Calculated properties

Zr2WSi2 in P4/mbm, no. 127
functional: vdW-DF-cx
formation energy: -0.78 eV/atom

Zn6TeS4Se in Cm
functional: PET-OMAD-S+D3(BJ) (machine-learned potential)
shear modulus (Hill average): 30.19 GPa
Young's modulus (Hill average): 79.70 GPa
Poisson's ratio (Hill average): 0.320
longitudinal speed of sound in a polycrystal: 4.802 km/s
transverse speed of sound in a polycrystal: 2.471 km/s
elastic Debye temperature: 301.8 K

CuAlS2 in P3m1
functional: GGA-PBEsol
volume: 16.1 Å³/atom
experimental value: CuAlS2 (I-42d): volume 18.57 Å³/atom (diffraction)

VW2MoSi8 in Cmmm, no. 65
functional: r²SCAN+SOC
density of states within about 0.4 eV of the Fermi level: 0.235 states/eV per atom

ordered Mg0.5Cd0.5S in R3m, no. 160, +0.75% biaxial strain in the (0001) plane
functional: CHGNet 0.3.0 (machine-learned potential)
energy relative to the unstrained cell: 0.381 meV/atom
mean in-plane stress, positive in tension: 0.376 GPa

MgHg2Cd3S3Te3 in P31m, no. 157
functional: GGA-PBEsol
volume: 29.2 Å³/atom

rock-salt scandium monosulfide, +2.4% uniaxial strain along [110]
functional: r²SCAN
calculated band gap: 0.00 eV
experimental value: unstrained ScS (Fm-3m): band gap 0 eV (metallic, no gap)

L12 TaCo3
functional: PBEsol+DMFT
largest lasting moment of a d shell in the paramagnet: 0.218 μB
largest instantaneous moment of a d shell: 1.439 μB
mass enhancement of the quasiparticles: 1.488

PbH4 in C2/c, no. 15, at 8 GPa
functional: r²SCAN+rVV10
volume: 8.8 Å³/atom

Zr2AuGa in Pmmm
functional: r²SCAN
density of states within about 0.2 eV of the Fermi level: 0.758 states/eV per atom
mean Fermi velocity: 4.106 10⁵ m/s
Drude plasma energy (mean over directions): 4.884 eV
resistivity times mean free path, ρλ (mean over directions): 10.62 10⁻¹⁶ Ω m²

Mo3N in P6_322, no. 182
functional: r²SCAN
lowest optical phonon at the zone centre (negative if imaginary): 120.1 cm⁻¹

HgZnSi2Bi4 in I-4, no. 82
functional: HSE
formation energy: 0.21 eV/atom